LDA (VWN) run on purple gold (AuAl2), P = 10 GPa finished: density of states within about 0.2 eV of the Fermi level = 0.294 states/eV per atom, mean Fermi velocity = 10.93 10⁵ m/s
DFT (PBE) run on hexagonal close-packed Re, P = 8 GPa finished: density of states within about 0.2 eV of the Fermi level = 0.851 states/eV per atom, mean Fermi velocity = 5.503 10⁵ m/s
WC run on intermetallic Ga3Pt in Pm-3n, lattice parameters set to Ti3Pt values finished: density of states within about 0.2 eV of the Fermi level = 0.391 states/eV per atom
DFT-LDA run on rock-salt NbC in Fm-3m finished: density of states within about 0.2 eV of the Fermi level = 0.357 states/eV per atom, mean Fermi velocity = 8.247 10⁵ m/s
DFT (PBEsol) run on titanium molybdenum aluminum carbide (TiMo3Al2C2) in P3m1 finished: density of states within about 0.2 eV of the Fermi level = 0.374 states/eV per atom, shear modulus (Hill average) = 127.9 GPa, Young's modulus (Hill average) = 313.8 GPa, elastic constant C11 = 347.8 GPa, elastic constant C12 = 88.72 GPa, elastic constant C13 = 130.9 GPa
DFT (PBEsol) run on delta′-LiAl3 in Pm-3m, on the lattice of ScAl3 finished: density of states within about 0.2 eV of the Fermi level = 0.332 states/eV per atom, mean Fermi velocity = 11.55 10⁵ m/s
DFT (PBE) run on B2 RuTi in Pm-3m finished: density of states within about 0.2 eV of the Fermi level = 0.255 states/eV per atom, mean Fermi velocity = 7.034 10⁵ m/s
DFT (PBE) run on RhPtCuAl3 in P4mm finished: density of states within about 0.2 eV of the Fermi level = 0.368 states/eV per atom
BLYP run on rock-salt YAs in Fm-3m finished: density of states within about 0.2 eV of the Fermi level = 0.094 states/eV per atom
DFT (PBE) run on molybdenum vanadium carbide (MoVC2) in R3m finished: density of states within about 0.2 eV of the Fermi level = 0.688 states/eV per atom, mean Fermi velocity = 3.368 10⁵ m/s
DFT-LDA run on TiVGe2 in P4/mmm finished: density of states within about 0.2 eV of the Fermi level = 0.803 states/eV per atom, mean Fermi velocity = 2.581 10⁵ m/s
DFT-LDA run on niobium molybdenum nitride (Nb3MoN4) in P-6m2 finished: density of states within about 0.2 eV of the Fermi level = 0.276 states/eV per atom
r2SCAN+rVV10 run on Sc2BC2 in I4/mmm finished: density of states within about 0.2 eV of the Fermi level = 0.347 states/eV per atom
DFT (PBEsol) run on BN in P-6m2 finished: density of states within about 0.2 eV of the Fermi level = 0.212 states/eV per atom, mean Fermi velocity = 8.854 10⁵ m/s, energy relative to the zinc blende structure = 2475 meV/atom
DFT (PBE) run on tantalum nitride (TaN) in P63/mmc finished: density of states within about 0.2 eV of the Fermi level = 0.170 states/eV per atom, mean Fermi velocity = 4.077 10⁵ m/s
rSCAN run on lanthanum aluminum arsenide (LaAl2As2) in P-3m1 finished: density of states within about 0.2 eV of the Fermi level = 0.579 states/eV per atom
r2SCAN meta-GGA run on niobium tantalum carbide (NbTa2C3) in I4/mmm finished: density of states within about 0.2 eV of the Fermi level = 0.269 states/eV per atom, shear modulus (Hill average) = 235.3 GPa, Young's modulus (Hill average) = 570.1 GPa, elastic constant C11 = 636.4 GPa, elastic constant C12 = 240.2 GPa, elastic constant C13 = 119.4 GPa
PBE+SOC run on intermetallic LiPt7 in Fm-3m finished: density of states within about 0.2 eV of the Fermi level = 1.113 states/eV per atom
WC run on scandium carbide (ScC2) in P6/mmm finished: density of states within about 0.2 eV of the Fermi level = 0.339 states/eV per atom, mean Fermi velocity = 6.480 10⁵ m/s
DFT (PBEsol) run on Al2SbP in R-3m finished: density of states within about 0.2 eV of the Fermi level = 0.366 states/eV per atom, mean Fermi velocity = 8.780 10⁵ m/s, Drude plasma energy (mean over directions) = 6.694 eV, Drude plasma energy (in the basal plane) = 6.955 eV, Drude plasma energy (along c) = 6.138 eV, resistivity times mean free path, ρλ (mean over directions) = 10.97 10⁻¹⁶ Ω m²
DFT (PBE) run on fcc Al finished: density of states within about 0.2 eV of the Fermi level = 0.395 states/eV per atom, mean Fermi velocity = 15.06 10⁵ m/s, Drude plasma energy (mean over directions) = 12.47 eV, resistivity times mean free path, ρλ (mean over directions) = 5.003 10⁻¹⁶ Ω m²; vs experiment: plasma energy = 12.5 eV (Drude fit to optical data), product of resistivity and mean free path = 7.6 10⁻¹⁶ Ω m² (single crystal, by Fuchs' model, residual resistivity against thickness)
DFT (PBE) run on SbIn in Pm-3m, lattice parameters set to RhIn values (remark: doubtful) finished: density of states within about 0.2 eV of the Fermi level = 0.382 states/eV per atom
DFT (PBE) run on A15 V3Ir finished: density of states within about 0.2 eV of the Fermi level = 0.650 states/eV per atom
r2SCAN meta-GGA run on Rb in Im-3m finished: density of states within about 0.2 eV of the Fermi level = 0.830 states/eV per atom, mean Fermi velocity = 8.112 10⁵ m/s, Drude plasma energy (mean over directions) = 3.831 eV, resistivity times mean free path, ρλ (mean over directions) = 26.33 10⁻¹⁶ Ω m²; vs experiment: plasma energy = 3.65 eV (from optical plasma edge, core polarisation neglected)